Relaxed structures from a DFT study of Cu on Ge's site in GeSe2 (I-42d)

They can include metastable forms and reference structures, such as a clean host or a free molecule. Learned potentials proposed many of the starting structures, and made any amorphous part.

A periodic cell (CuGe31Se64, charge -3), relaxed in r2SCAN+rVV10:
96
Lattice="0 -11.5864 -9.6418 -11.5864 0 -9.6418 11.5864 0 -9.6418" pbc="T T T"
Se -1.432 -10.117 -25.391
Ge -2.846 -8.717 -24.15
Se -4.314 -10.107 -22.889
Se 1.477 -10.128 -22.911
Se -1.459 -7.238 -22.908
Ge 2.905 -11.578 -21.707
Ge -2.88 -5.782 -21.694
Se -7.209 -10.189 -20.578
Se 4.325 -10.153 -20.461
Se -1.444 -10.15 -20.494
Se -4.351 -7.221 -20.506
Se 1.426 -7.207 -20.504
Se -1.47 -4.33 -20.461
Ge -5.818 -11.574 -19.298
Ge 0.004 -11.583 -19.286
Ge 0.006 -5.759 -19.266
Se -10.106 -10.095 -18.136
Se -4.368 -10.149 -18.066
Se 1.436 -10.135 -18.078
Se 7.258 -10.118 -18.105
Se -7.237 -7.26 -18.116
Se -1.428 -7.263 -18.106
Se 4.369 -7.232 -18.065
Se -4.348 -4.314 -18.121
Se -1.482 -1.473 -18.131
Se 1.389 -4.363 -17.991
Ge -11.426 -8.73 -16.925
Ge -5.793 -8.675 -16.876
Ge 0.001 -8.683 -16.863
Ge 5.804 -8.705 -16.873
Ge -0.159 -2.844 -16.928
Se -1.446 -10.11 -15.658
Se 4.35 -10.127 -15.656
Se 1.479 -7.265 -15.677
Se -4.321 -7.223 -15.721
Se -7.264 -4.349 -15.723
Se 4.351 -4.314 -15.654
Se 1.434 -1.462 -15.749
Se -7.231 -10.089 -15.647
Se 7.235 -7.263 -15.648
Se -1.409 -4.378 -15.556
Se -4.355 -1.486 -15.647
Se -10.18 -7.196 -15.547
Ge -2.93 -8.684 -14.464
Ge -8.685 -8.639 -14.46
Ge -8.65 -2.889 -14.459
Ge -2.898 -2.935 -14.462
Ge 2.848 -2.862 -14.51
Ge 2.87 -8.736 -14.418
Se -4.374 -10.179 -13.379
Se -7.206 -1.392 -13.378
Se -1.481 -7.225 -13.283
Se 4.319 -7.224 -13.281
Se -10.1 -4.344 -13.275
Se 1.458 -4.338 -13.268
Se 7.269 -4.35 -13.279
Se 4.32 -1.47 -13.256
Se -1.474 -1.446 -13.272
Se 1.466 -10.14 -13.168
Se -7.229 -7.249 -13.197
Se -4.353 -4.322 -13.194
Ge 2.878 -5.795 -12.055
Ge -2.899 -0.002 -12.06
Ge -2.844 -11.426 -11.999
Ge -8.682 -5.777 -12.042
Ge -2.899 -5.797 -12.045
Ge -8.734 -0.146 -11.994
Se -1.425 -4.366 -10.86
Se 4.348 -4.356 -10.863
Se 1.449 -1.429 -10.858
Se 7.219 -1.385 -10.942
Se -1.475 -10.1 -10.798
Se -4.306 -7.243 -10.802
Se 1.469 -7.247 -10.824
Se -7.278 -4.333 -10.794
Se -10.099 -1.475 -10.789
Se -4.319 -1.427 -10.815
Ge -5.79 -5.789 -9.651
Ge 5.828 -0.002 -9.66
Cu 0.002 -11.585 -9.644
Ge -0.003 -5.816 -9.626
Ge 5.793 -5.787 -9.643
Se 1.431 -4.313 -8.467
Se -7.25 -1.455 -8.457
Se -4.361 -4.347 -8.424
Se -1.428 -1.44 -8.43
Se 4.373 -1.421 -8.426
Se -1.386 -7.205 -8.343
Ge -5.797 -2.875 -7.232
Ge 0.006 -2.895 -7.217
Ge 5.796 -2.9 -7.237
Se -1.474 -4.314 -6.035
Se -4.345 -1.455 -6.01
Se 1.451 -1.465 -6.011
Ge -2.862 -2.843 -4.774
Se -1.459 -1.432 -3.532

A periodic cell (CuGe31Se64, charge -1, net moment 2 μB), relaxed in r2SCAN+rVV10:
96
Lattice="0 -11.5864 -9.6418 -11.5864 0 -9.6418 11.5864 0 -9.6418" pbc="T T T"
Se -1.461 -10.141 -25.359
Ge -2.868 -8.699 -24.129
Se -4.315 -10.131 -22.902
Se 1.458 -10.137 -22.903
Se -1.449 -7.239 -22.909
Se -7.221 -10.164 -20.521
Se -1.443 -10.153 -20.491
Se 4.331 -10.147 -20.492
Se -4.355 -7.224 -20.504
Se 1.433 -7.229 -20.506
Se -1.453 -4.35 -20.497
Ge -0.001 -5.784 -19.288
Se -10.189 -10.217 -18.162
Se -1.413 -1.365 -18.159
Se -4.362 -10.138 -18.079
Se 1.436 -10.135 -18.079
Se 7.219 -10.138 -18.086
Se -7.242 -7.241 -18.098
Se -1.439 -7.248 -18.095
Se 4.358 -7.243 -18.081
Se -4.353 -4.339 -18.1
Se 1.409 -4.34 -18.069
Ge -0.064 -2.826 -16.954
Ge -11.538 -8.761 -16.949
Ge -5.808 -8.689 -16.887
Ge -0.004 -8.686 -16.874
Ge 5.784 -8.699 -16.867
Se -7.267 -10.123 -15.692
Se -1.454 -10.124 -15.679
Se 4.339 -10.138 -15.66
Se -10.18 -7.269 -15.668
Se 1.453 -7.264 -15.665
Se 7.239 -7.261 -15.667
Se -4.357 -7.248 -15.692
Se -7.245 -4.337 -15.691
Se -1.424 -4.32 -15.677
Se 4.336 -4.329 -15.678
Se -4.337 -1.468 -15.674
Se 1.453 -1.45 -15.727
Ge -8.708 -8.68 -14.481
Ge -2.931 -8.704 -14.478
Ge -8.665 -2.887 -14.462
Ge -2.884 -2.909 -14.474
Ge 2.862 -2.888 -14.495
Ge 2.877 -8.721 -14.444
Se -4.39 -10.182 -13.365
Se -1.481 -7.256 -13.276
Se -7.263 -7.247 -13.259
Se 4.32 -7.242 -13.27
Se -10.116 -4.324 -13.252
Se -4.333 -4.343 -13.256
Se 1.441 -4.344 -13.27
Se 7.258 -4.344 -13.272
Se -1.454 -1.452 -13.266
Se 4.314 -1.457 -13.273
Se -7.219 -1.413 -13.331
Se 1.456 -10.151 -13.212
Ge -8.693 -5.791 -12.051
Ge -2.902 -5.803 -12.056
Ge 2.881 -5.794 -12.066
Ge 8.691 -5.794 -12.064
Ge -2.889 -0.006 -12.058
Ge 2.892 -0.003 -12.059
Ge -2.911 -11.511 -12.042
Ge -8.694 -0.065 -12.028
Se 1.439 -7.239 -10.856
Se -1.45 -4.362 -10.86
Se 4.336 -4.359 -10.864
Se 1.443 -1.442 -10.852
Se 7.22 -1.425 -10.887
Se -1.599 -10.109 -10.755
Se -4.347 -7.244 -10.85
Se -7.248 -4.35 -10.845
Se -4.329 -1.443 -10.845
Se -10.005 -1.466 -10.743
Cu -0.017 -11.581 -9.859
Ge -5.796 -5.797 -9.655
Ge 5.787 -5.789 -9.651
Ge -5.792 -0.002 -9.655
Ge 5.79 -0.005 -9.659
Ge -0.01 -5.805 -9.645
Ge 0.003 -0.003 -9.641
Se 1.438 -4.344 -8.458
Se -1.421 -7.245 -8.423
Se -4.354 -4.359 -8.441
Se -7.226 -1.456 -8.446
Se -1.432 -1.454 -8.438
Se 4.357 -1.444 -8.432
Ge -5.787 -2.9 -7.236
Ge 0.003 -2.909 -7.233
Ge 5.798 -2.899 -7.239
Se -1.457 -4.326 -6.023
Se -4.343 -1.46 -6.029
Se 1.447 -1.473 -6.03
Ge -2.88 -2.868 -4.803
Se -1.468 -1.426 -3.575

A periodic cell (CuGe31Se64, charge +1), relaxed in r2SCAN+rVV10:
96
Lattice="0 -11.5864 -9.6418 -11.5864 0 -9.6418 11.5864 0 -9.6418" pbc="T T T"
Ge -0.191 -8.966 -26.484
Se -1.633 -10.216 -25.097
Ge 2.788 -8.702 -24.082
Ge -3.002 -8.671 -23.96
Se 1.429 -10.104 -22.757
Se -1.477 -7.263 -22.797
Se -4.431 -10.138 -22.75
Ge -2.872 -5.782 -21.578
Ge 2.924 -5.664 -21.56
Se 4.337 -10.102 -20.461
Se 1.416 -7.088 -20.466
Se -1.525 -10.184 -20.387
Se -4.294 -7.252 -20.39
Se -1.415 -4.273 -20.413
Se -7.525 -10.365 -20.304
Ge 5.851 -11.514 -19.301
Ge -5.81 -5.852 -19.233
Ge 0.029 -5.661 -19.143
Se -0.744 -0.86 -18.196
Se 1.415 -10.099 -18.1
Se 7.292 -10.061 -18.109
Se -7.29 -7.306 -18.084
Se 4.394 -7.192 -18.076
Se -4.339 -4.389 -18.083
Se -4.444 -10.198 -18.039
Se -1.406 -7.161 -18.016
Se 1.512 -4.242 -17.966
Se -10.626 -10.796 -17.946
Ge 5.843 -8.643 -16.885
Ge -5.88 -8.742 -16.841
Ge 0.005 -8.67 -16.843
Ge 5.795 -3.001 -16.769
Ge 0.153 -2.664 -16.777
Se 4.372 -10.113 -15.771
Se -10.254 -7.453 -15.826
Se -7.216 -4.309 -15.773
Se -1.375 -4.171 -15.766
Se -4.23 -1.413 -15.799
Se -1.505 -10.097 -15.712
Se -4.435 -7.247 -15.719
Se -7.337 -10.154 -15.604
Se 1.459 -7.271 -15.599
Se 7.202 -7.216 -15.565
Se 4.392 -4.441 -15.514
Se 1.628 -1.446 -15.395
Ge 2.937 -8.749 -14.478
Ge -2.953 -8.649 -14.506
Ge -2.868 -2.85 -14.489
Ge 8.733 -2.994 -14.399
Ge 2.978 -3.007 -14.261
Se -6.957 -1.328 -13.578
Se -4.446 -10.078 -13.368
Se -1.487 -7.183 -13.367
Se -7.432 -6.99 -13.434
Se 1.508 -10.274 -13.325
Se -4.324 -4.314 -13.334
Se 4.339 -7.356 -13.171
Se 7.266 -4.381 -13.164
Se -1.489 -1.464 -13.152
Se 1.468 -4.447 -13.14
Se 4.383 -1.493 -13.08
Se -10.012 -3.725 -12.927
Ge -8.529 -0.146 -12.29
Ge -2.949 -11.384 -12.091
Ge -2.914 -5.786 -12.108
Ge 2.863 -5.951 -11.957
Ge -2.962 -0.024 -11.972
Ge 2.906 -0.004 -11.975
Se -9.799 -1.971 -11.207
Se -1.229 -10.302 -11.04
Se -4.383 -7.242 -10.954
Se 1.369 -7.396 -10.806
Se 4.308 -4.463 -10.807
Se -1.466 -4.446 -10.797
Se -7.12 -4.29 -10.801
Se -4.43 -1.496 -10.821
Se 1.435 -1.441 -10.792
Se 7.311 -1.339 -10.849
Ge -0.083 -5.963 -9.602
Ge -5.707 -5.806 -9.631
Ge -5.862 -0.101 -9.56
Ge -0.028 -0.022 -9.588
Se 1.383 -4.469 -8.456
Se 4.412 -1.411 -8.49
Se -1.539 -7.446 -8.45
Se -4.306 -4.358 -8.39
Se -1.456 -1.482 -8.373
Se -7.257 -1.53 -8.288
Ge 5.864 -2.85 -7.316
Ge -0.014 -2.987 -7.247
Se 1.44 -1.43 -6.163
Se -4.307 -1.563 -5.977
Se -1.329 -4.427 -5.902
Ge 3.077 -2.686 -5.037
Se -1.523 -1.338 -3.648
Cu -0.254 -0.884 -1.506

A periodic cell (CuGe31Se64, charge -2, net moment 1 μB), relaxed in r2SCAN+rVV10:
96
Lattice="0 -11.5864 -9.6418 -11.5864 0 -9.6418 11.5864 0 -9.6418" pbc="T T T"
Se -1.427 -10.132 -25.416
Ge -2.842 -8.722 -24.167
Se -4.303 -10.117 -22.912
Se 1.454 -10.133 -22.918
Se -1.455 -7.246 -22.927
Ge 2.887 -11.577 -21.711
Ge -2.89 -5.805 -21.708
Se -7.182 -10.17 -20.557
Se 4.311 -10.151 -20.467
Se -1.448 -10.15 -20.494
Se -4.361 -7.23 -20.507
Se 1.435 -7.228 -20.507
Se -1.471 -4.362 -20.48
Ge -5.793 -11.574 -19.284
Ge -0.001 -11.583 -19.283
Ge -0.002 -5.79 -19.281
Ge 5.791 -5.792 -19.279
Se -10.111 -10.04 -18.235
Se -1.482 -1.533 -18.233
Se -4.353 -10.134 -18.064
Se 1.434 -10.136 -18.075
Se 7.222 -10.123 -18.087
Se -1.44 -7.267 -18.1
Se -7.24 -7.247 -18.105
Se 4.347 -7.229 -18.063
Se -4.355 -4.323 -18.111
Se 1.408 -4.399 -18.019
Ge -11.485 -8.718 -16.973
Ge -0.112 -2.863 -16.976
Ge -5.8 -8.678 -16.878
Ge -0.008 -8.692 -16.862
Ge 5.775 -8.702 -16.863
Se 1.412 -1.45 -15.769
Se -7.252 -10.099 -15.664
Se -1.451 -10.121 -15.651
Se 1.462 -7.284 -15.653
Se 7.231 -7.273 -15.655
Se -4.336 -7.239 -15.693
Se -7.259 -4.334 -15.695
Se 4.345 -4.309 -15.66
Se -4.347 -1.476 -15.659
Se 4.334 -10.132 -15.639
Se -10.195 -7.227 -15.603
Se -1.406 -4.35 -15.607
Ge -8.707 -8.655 -14.472
Ge -2.926 -8.696 -14.452
Ge -2.89 -2.923 -14.471
Ge 2.836 -2.858 -14.527
Ge 2.86 -8.743 -14.398
Ge -8.664 -2.878 -14.449
Se -4.36 -10.18 -13.324
Se -1.477 -7.24 -13.266
Se 4.311 -7.227 -13.275
Se -10.114 -4.333 -13.262
Se 1.443 -4.329 -13.287
Se 7.268 -4.347 -13.274
Se 4.298 -1.458 -13.281
Se -7.233 -1.391 -13.321
Se -1.463 -1.443 -13.279
Se 1.446 -10.157 -13.151
Se -7.249 -7.247 -13.23
Se -4.347 -4.327 -13.224
Ge 2.879 -5.771 -12.069
Ge -2.894 -0.004 -12.064
Ge -2.872 -11.475 -11.956
Ge -8.691 -5.784 -12.048
Ge -2.903 -5.795 -12.048
Ge -8.724 -0.1 -11.953
Se -1.446 -4.349 -10.863
Se 4.349 -4.347 -10.865
Se 1.441 -1.43 -10.857
Se 7.175 -1.407 -10.921
Se -4.327 -7.234 -10.815
Se 1.459 -7.215 -10.844
Se -7.27 -4.348 -10.806
Se -4.319 -1.43 -10.823
Se -1.543 -10.103 -10.696
Se -10.048 -1.477 -10.696
Cu 0 -11.584 -9.647
Ge -0.007 -5.788 -9.639
Ge 5.789 -5.787 -9.647
Ge 5.79 -0.002 -9.645
Se 1.432 -4.31 -8.461
Se -1.417 -7.174 -8.369
Se -4.355 -4.351 -8.423
Se -7.224 -1.451 -8.44
Se -1.437 -1.438 -8.428
Se 4.348 -1.437 -8.422
Ge -5.78 -2.879 -7.22
Ge 0.005 -2.886 -7.218
Ge 5.793 -2.896 -7.237
Se -1.467 -4.294 -6.012
Se 1.444 -1.454 -6.004
Se -4.341 -1.447 -5.996
Ge -2.864 -2.835 -4.757
Se -1.453 -1.414 -3.514

A periodic cell (CuGe31Se64, net moment 1 μB), relaxed in r2SCAN+rVV10:
96
Lattice="0 -11.5864 -9.6418 -11.5864 0 -9.6418 11.5864 0 -9.6418" pbc="T T T"
Ge -0.192 -8.886 -26.48
Se -1.646 -10.141 -25.114
Ge 2.85 -8.777 -24.169
Se 1.453 -10.164 -22.856
Se -4.412 -10.11 -22.804
Se -1.487 -7.197 -22.838
Ge -2.925 -11.58 -21.68
Ge -2.862 -5.689 -21.634
Se -7.336 -10.247 -20.495
Se -1.462 -10.162 -20.467
Se 4.371 -10.137 -20.525
Se -4.286 -7.177 -20.464
Se 1.454 -7.162 -20.513
Se -1.366 -4.232 -20.494
Ge 5.865 -11.53 -19.323
Ge -5.795 -5.803 -19.276
Ge 0.068 -5.676 -19.285
Se 4.359 -7.223 -18.162
Se -4.416 -10.218 -18.124
Se 1.449 -10.12 -18.116
Se 7.28 -10.039 -18.137
Se -7.256 -7.283 -18.145
Se -1.373 -7.144 -18.101
Se -4.329 -4.331 -18.145
Se 1.519 -4.196 -18.114
Se -10.686 -10.809 -17.949
Se -0.938 -0.844 -17.936
Ge -5.864 -8.772 -16.944
Ge 0.032 -8.647 -16.916
Ge 5.811 -8.633 -16.919
Ge 5.77 -2.975 -16.909
Ge 0.167 -2.724 -16.823
Se -7.364 -10.221 -15.802
Se -1.461 -10.095 -15.787
Se 4.382 -10.107 -15.754
Se -10.207 -7.436 -15.831
Se -4.426 -7.289 -15.792
Se -7.17 -4.328 -15.81
Se -1.39 -4.189 -15.817
Se -4.227 -1.391 -15.807
Se 1.495 -7.239 -15.697
Se 7.181 -7.176 -15.63
Se 4.398 -4.441 -15.633
Se 1.626 -1.476 -15.453
Ge -2.95 -8.694 -14.587
Ge 2.92 -8.718 -14.509
Ge -2.854 -2.831 -14.528
Ge 8.569 -8.592 -14.343
Ge 3.018 -3.021 -14.338
Se -4.428 -10.162 -13.479
Se -1.499 -7.192 -13.452
Se -7.138 -1.443 -13.513
Se 1.503 -10.215 -13.36
Se -7.288 -7.272 -13.406
Se -10.093 -4.378 -13.433
Se -4.313 -4.314 -13.392
Se 4.331 -7.304 -13.221
Se 1.485 -4.414 -13.192
Se 7.254 -4.311 -13.226
Se 4.412 -1.505 -13.153
Se -1.453 -1.438 -13.225
Ge -2.925 -11.471 -12.175
Ge -8.686 -5.803 -12.168
Ge -2.916 -5.796 -12.171
Ge -8.626 -0.129 -12.209
Ge 2.862 -5.925 -11.989
Ge 2.927 -0.03 -12.035
Se -1.567 -9.991 -11.039
Se -4.371 -7.244 -10.989
Se -7.233 -4.355 -10.984
Se -10.018 -1.565 -11.047
Se 1.355 -7.378 -10.855
Se -1.468 -4.442 -10.865
Se -4.372 -1.474 -10.891
Se 4.272 -4.43 -10.811
Se 1.458 -1.445 -10.826
Se 7.349 -1.363 -10.845
Cu 0.063 -11.515 -10.498
Ge -5.799 -5.8 -9.761
Ge -5.857 -0.081 -9.68
Ge -0.073 -5.925 -9.646
Ge 0 -0.009 -9.633
Se -1.531 -7.397 -8.47
Se 1.368 -4.459 -8.461
Se -4.366 -4.379 -8.519
Se -7.28 -1.56 -8.487
Se -1.449 -1.486 -8.473
Se 4.42 -1.391 -8.485
Ge -0.037 -2.96 -7.273
Ge 5.864 -2.843 -7.308
Se 1.463 -1.514 -6.151
Se -1.503 -4.365 -6.058
Se -4.384 -1.499 -6.105
Ge 2.957 -2.913 -4.958
Ge -2.92 -2.885 -4.858
Se -1.496 -1.393 -3.716

A periodic cell (CuGe15Se32, charge +1), relaxed in r2SCAN+rVV10 with forces of up to 0.14 eV/Å left:
48
Lattice="-11.5864 0 0 0 -11.5864 0 -5.7932 -5.7932 9.6418" pbc="T T T"
Ge -5.801 -0.035 0.026
Ge -5.786 -5.793 0.146
Ge -11.642 -5.749 0.113
Se -10.668 -10.999 1.127
Se -1.459 -7.42 1.082
Se -0.946 -0.99 1.124
Se -4.376 -10.123 1.174
Se -7.261 -7.263 1.285
Se -10.173 -4.346 1.337
Se -4.401 -4.293 1.349
Se -7.27 -1.412 1.28
Ge -11.711 -9.017 2.23
Ge -5.797 -8.726 2.457
Ge -5.863 -2.836 2.539
Ge -11.505 -2.72 2.479
Se -10.078 -7.66 3.242
Se -4.338 -7.173 3.546
Se -13.111 -4.091 3.509
Se -13.205 -10.252 3.622
Se -4.403 -12.907 3.675
Se -10.077 -12.97 3.793
Se -7.06 -10.261 3.761
Se -7.246 -4.305 3.765
Ge -14.324 -8.469 4.673
Ge -8.701 -8.875 4.772
Ge -2.942 -14.334 4.856
Ge -8.75 -14.508 4.975
Se -12.713 -7.052 5.629
Se -7.439 -7.234 5.89
Se -10.306 -4.379 5.965
Se -4.248 -4.37 6.025
Se -13.11 -12.85 6.081
Se -10.184 -10.16 6.08
Se -7.32 -13.031 6.171
Se -4.191 -9.515 6.382
Ge -14.23 -5.847 6.974
Ge -8.831 -5.787 7.19
Ge -8.745 -11.553 7.347
Ge -14.455 -11.43 7.422
Se -15.546 -7.553 8.12
Se -7.307 -16.022 8.234
Se -15.979 -12.893 8.444
Se -13.171 -16.024 8.528
Se -10.177 -7.285 8.479
Se -10.155 -13.01 8.557
Se -12.953 -10.067 8.602
Se -7.287 -10.086 8.559
Cu -5.589 -5.973 8.561

A periodic cell (CuGe15Se32, charge +1), relaxed in r2SCAN+rVV10 with forces of up to 0.11 eV/Å left:
48
Lattice="-11.5864 0 0 0 -11.5864 0 -5.7932 -5.7932 9.6418" pbc="T T T"
Ge -5.765 -5.821 0.048
Ge -5.743 -0.019 0.033
Se -10.195 -4.241 1.125
Se -9.767 -10.051 1.239
Se -1.381 -7.292 1.215
Se -4.308 -4.336 1.181
Se -4.236 -10.278 1.337
Se -7.152 -7.3 1.29
Se -7.197 -1.428 1.254
Se -1.631 -1.422 1.264
Ge -11.553 -8.818 2.35
Ge -11.708 -2.854 2.333
Ge -5.775 -2.936 2.406
Ge -5.661 -8.7 2.475
Se -10.16 -13.073 3.546
Se -10.005 -7.416 3.487
Se -4.231 -7.224 3.648
Se -13.096 -4.354 3.58
Se -7.239 -4.395 3.55
Se -4.39 -13.065 3.674
Se -12.96 -10.113 3.74
Se -7.02 -10.148 3.782
Ge -8.791 -3.014 4.712
Ge -2.906 -2.924 4.837
Ge -8.587 -8.757 4.871
Ge -14.438 -8.643 4.939
Se -10.323 -4.544 5.665
Se -10.052 -10.265 5.979
Se -13.033 -13.097 6.052
Se -4.296 -10.154 6.065
Se -7.283 -7.175 6.099
Se -4.376 -4.324 6.107
Se -7.317 -13.39 6.171
Se -13.161 -7.251 6.397
Ge -8.907 -5.759 7.109
Ge -8.672 -11.713 7.255
Ge -14.447 -11.613 7.262
Ge -14.507 -5.584 7.46
Se -15.918 -13.049 8.444
Se -7.245 -10.23 8.398
Se -10.169 -7.273 8.417
Se -12.833 -15.82 8.455
Se -7.828 -15.76 8.525
Se -10.172 -13.085 8.467
Se -13.023 -10.192 8.504
Cu -6.509 -5.757 9.354
Se -15.856 -6.268 9.501
Ge -17.348 -11.6 9.637

A periodic cell (CuGe15Se32, charge +1), relaxed in r2SCAN+rVV10 with forces of up to 0.11 eV/Å left:
48
Lattice="-11.5864 0 0 0 -11.5864 0 -5.7932 -5.7932 9.6418" pbc="T T T"
Ge -11.573 -5.802 0.003
Cu -11.557 -11.645 0.325
Se -10.146 -9.963 1.085
Se -1.441 -7.323 1.144
Se -7.258 -7.243 1.097
Se -4.354 -4.372 1.113
Se -4.364 -10.157 1.201
Se -10.135 -4.374 1.226
Se -1.474 -1.639 1.186
Se -7.214 -1.411 1.244
Ge -5.822 -8.656 2.337
Ge -5.742 -2.897 2.347
Ge -11.561 -8.681 2.465
Ge -11.602 -2.981 2.48
Se -4.035 -13.136 3.409
Se -7.363 -10.026 3.533
Se -10.119 -13.072 3.593
Se -13.019 -10.142 3.644
Se -4.352 -7.248 3.555
Se -7.125 -4.308 3.648
Se -10.238 -7.158 3.729
Se -12.901 -4.494 3.79
Ge -8.628 -14.46 4.822
Ge -2.937 -8.703 4.794
Ge -8.691 -8.563 4.877
Ge -14.433 -3.043 4.875
Se -4.402 -10.172 5.946
Se -13.051 -13.085 6.044
Se -7.177 -13.03 6.026
Se -10.089 -10.124 6.001
Se -13.15 -7.258 6.085
Se -7.171 -7.217 6.113
Se -9.993 -4.356 6.086
Se -4.418 -4.359 6.076
Ge -14.521 -11.596 7.174
Ge -8.632 -11.559 7.197
Ge -14.623 -5.854 7.342
Ge -8.551 -5.737 7.392
Se -15.955 -13.033 8.393
Se -10.107 -13.011 8.362
Se -13.06 -10.146 8.358
Se -10.124 -7.216 8.41
Se -13.109 -15.977 8.453
Se -7.207 -10.129 8.451
Se -16.093 -7.253 8.587
Se -7.142 -15.952 8.745
Ge -11.605 -11.589 9.551
Ge -11.591 -5.799 9.611

A periodic cell (CuGe31Se64, charge +1), relaxed in r2SCAN+rVV10:
96
Lattice="0 -11.5864 -9.6418 -11.5864 0 -9.6418 11.5864 0 -9.6418" pbc="T T T"
Se -1.431 -10.142 -25.322
Ge -2.895 -8.72 -24.102
Ge 2.853 -8.66 -24.097
Se -4.343 -10.17 -22.911
Se 1.441 -10.124 -22.881
Se -1.469 -7.255 -22.902
Ge 2.896 -11.572 -21.692
Ge 2.895 -5.789 -21.678
Ge 8.767 -11.575 -21.593
Se -7.264 -10.156 -20.47
Se -1.471 -10.161 -20.484
Se 4.343 -10.136 -20.481
Se -4.344 -7.236 -20.493
Se 1.455 -7.247 -20.491
Se -1.41 -4.37 -20.525
Ge 5.797 -11.582 -19.292
Ge -5.795 -5.801 -19.286
Ge 0.009 -5.814 -19.282
Ge 5.781 -5.787 -19.248
Cu -0.009 -0.048 -19.024
Se -10.159 -9.988 -18.23
Se -1.472 -1.653 -18.207
Se 7.234 -10.159 -18.052
Se -4.365 -10.136 -18.08
Se 1.43 -10.133 -18.089
Se -7.249 -7.22 -18.069
Se -1.441 -7.243 -18.073
Se 4.344 -7.249 -18.056
Se -4.337 -4.372 -18.088
Se 1.451 -4.324 -18.116
Ge -5.825 -8.705 -16.891
Ge -0.016 -8.711 -16.871
Ge 5.785 -8.698 -16.855
Ge -0.025 -2.942 -16.861
Ge 5.788 -2.884 -16.847
Se -4.188 -1.475 -15.772
Se -7.353 -10.126 -15.733
Se -1.481 -10.147 -15.681
Se 4.319 -10.147 -15.675
Se 7.248 -7.269 -15.66
Se 4.328 -4.32 -15.657
Se 1.401 -1.462 -15.675
Se -4.397 -7.29 -15.627
Se 1.418 -7.282 -15.635
Se -10.182 -7.209 -15.642
Se -1.401 -4.416 -15.604
Se -7.177 -4.29 -15.63
Ge 2.88 -2.872 -14.459
Ge -2.907 -8.717 -14.445
Ge 2.882 -8.723 -14.435
Ge -2.848 -2.942 -14.449
Se 4.324 -7.256 -13.256
Se -7.26 -7.222 -13.276
Se -4.335 -4.36 -13.266
Se 1.46 -4.333 -13.25
Se 7.253 -4.326 -13.251
Se 4.33 -1.422 -13.272
Se -4.295 -10.142 -13.164
Se 1.423 -10.148 -13.211
Se -1.466 -7.27 -13.22
Se -10.13 -4.318 -13.236
Se -1.45 -1.465 -13.234
Se -7.29 -1.441 -13.187
Ge 2.898 -5.791 -12.056
Ge 8.682 -5.798 -12.063
Ge -2.91 -5.8 -12.024
Ge -8.763 -0.022 -11.958
Ge -2.911 -0.021 -12.046
Se 1.411 -7.221 -10.872
Se -4.368 -7.228 -10.823
Se 4.342 -4.357 -10.843
Se -7.248 -4.35 -10.826
Se -1.47 -4.348 -10.83
Se -4.359 -1.453 -10.832
Se 1.458 -1.431 -10.843
Se 7.244 -1.436 -10.847
Se -1.348 -10.191 -10.696
Se -10.226 -1.424 -10.714
Ge -0.012 -5.78 -9.63
Ge -5.802 0 -9.638
Ge -0.006 -0.002 -9.646
Se -1.461 -7.256 -8.457
Se -4.362 -4.331 -8.416
Se 1.436 -4.345 -8.425
Se 4.369 -1.453 -8.445
Se -7.244 -1.412 -8.39
Se -1.442 -1.447 -8.436
Ge 5.836 -2.883 -7.263
Ge 0.003 -8.682 -7.236
Ge 0.005 -2.88 -7.228
Se -1.431 -4.31 -5.995
Se -4.339 -1.437 -6.015
Se 1.471 -1.443 -6.042
Ge -2.889 -2.866 -4.794
Ge 2.906 -2.871 -4.813
Se -1.425 -1.446 -3.573

A periodic cell (CuGe15Se32, net moment 1 μB), relaxed in r2SCAN+rVV10:
48
Lattice="-11.5864 0 0 0 -11.5864 0 -5.7932 -5.7932 9.6418" pbc="T T T"
Ge -5.775 -11.571 0.018
Ge -0.009 -5.807 0.008
Ge -5.803 -5.799 0.06
Se -1.47 -1.403 1.032
Se -10.203 -10.228 1.071
Se -7.234 -7.28 1.245
Se -1.461 -7.241 1.214
Se -4.346 -4.351 1.24
Se -10.174 -4.334 1.193
Se -7.21 -1.427 1.232
Se -4.332 -10.16 1.267
Ge -11.592 -8.781 2.306
Ge -11.659 -2.829 2.291
Ge -5.757 -2.855 2.433
Ge -5.784 -8.711 2.463
Se -10.148 -13.018 3.51
Se -4.256 -13.014 3.608
Se -13.039 -10.16 3.602
Se -10.177 -7.336 3.568
Se -13.013 -4.291 3.604
Se -7.199 -4.301 3.628
Se -7.249 -10.144 3.669
Se -4.336 -7.258 3.652
Ge -14.431 -8.678 4.834
Ge -8.7 -8.691 4.846
Ge -8.781 -2.919 4.753
Ge -14.455 -14.484 4.859
Se -10.22 -4.446 5.854
Se -10.143 -10.175 6.024
Se -13.013 -7.203 6.032
Se -7.275 -7.219 6.045
Se -7.325 -13.166 6.084
Se -13.022 -13.015 6.064
Se -4.302 -10.076 6.093
Se -4.325 -4.331 6.064
Ge -8.709 -11.607 7.248
Ge -8.74 -5.736 7.205
Ge -14.479 -11.59 7.274
Ge -14.473 -5.779 7.293
Se -12.972 -15.912 8.431
Se -15.955 -13.043 8.433
Se -7.212 -10.166 8.389
Se -10.134 -7.222 8.441
Se -7.435 -15.87 8.498
Se -10.132 -13.027 8.502
Se -13.054 -10.155 8.513
Se -15.801 -7.171 8.633
Cu -5.893 -5.758 9.417
